Calculated properties

We ran r2SCAN0 on rhombohedral ordered Sc₀.₅In₀.₅N in R3̄m and found that its calculated energy band gap is 4.2 eV.
When LaLuSi2O7 in C2 is calculated with DFT (PBE), the atomic volume is 14 Å^3/atom.
When monoclinic ordered AlP₀.₅As₀.₂₅Sb₀.₂₅ in Pm is calculated with r2SCAN meta-GGA, the atomic volume is 23 Å^3/atom.
We ran SCAN on tetragonal HgSn₄S₂Te₃ in I4mm (at a pressure of 1 GPa) and found that its DOS near EF (about ±0.2 eV) is 0.289 states/eV per atom.
We ran RPBE+SOC on CuAu-I-type GaSb₀.₅As₀.₅ ((001) in-plane biaxial strain of +1%) and found that its E(ε) − E(0) is 1.408 meV/atom and its mean in-plane stress (negative in compression) is 0.794 GPa.
When trigonal ScInAlN₃ in P3m1 is calculated with PET-OMat-S (machine-learned potential), the stiffness matrix element C44 is 96.81 GPa, the νH is 0.260, the polycrystalline longitudinal sound velocity is 7.666 km s⁻¹, the aggregate shear-wave velocity VS is 4.364 km s⁻¹ and the elastic-constant Debye temperature TD is 649.4 K.
We ran DFT (PBEsol) on orthorhombic TiW in Cmmm (-3% [010] uniaxial strain) and found that its a is 3.173 angstrom, its b-axis lattice constant is 4.369 angstrom, its unit-cell parameter c is 4.474 angstrom, its calculated density is 12.41 g cm⁻³, its average nearest-neighbour interatomic distance is 2.700 angstrom and its shortest center-to-vertex distance in the Ti coordination polyhedron is 2.700 angstrom.
When Pd in Fm-3m is calculated with DFT (PBEsol), the stiffness matrix element C44 is 75.96 GPa. In the lab, Pd (Fm-3m) shows a C44 of 71.7 GPa (single crystal).
When Ta in Im-3m (at 4 GPa) is calculated with EAM (force field), the atomic volume is 18 Å^3/atom. Experiment gives Ta (Im-3m) at ambient pressure a volume of 18.01 Å³/atom (diffraction).
We ran DFT (PBEsol) on rock-salt NbC in Fm3̄m and found that its bulk modulus B0 is 322 GPa. Measurements on NbC (Fm-3m) find a bulk modulus of 300 GPa (room-temperature experiment of Brown et al. 1966).
We ran DFT (PBEsol) on tetragonal PbTiO3 in P4mm (-1.2% biaxial strain in the (001) plane) and found that its E(ε) − E(0) is 0.819 meV/atom and its mean in-plane stress (negative in compression) is -1.077 GPa.
We ran MACE-MPA-0 (machine-learned potential) on tetragonal Ba₂PbHfO₆ in P4/mmm and found that its atomic volume is 16 Å^3/atom.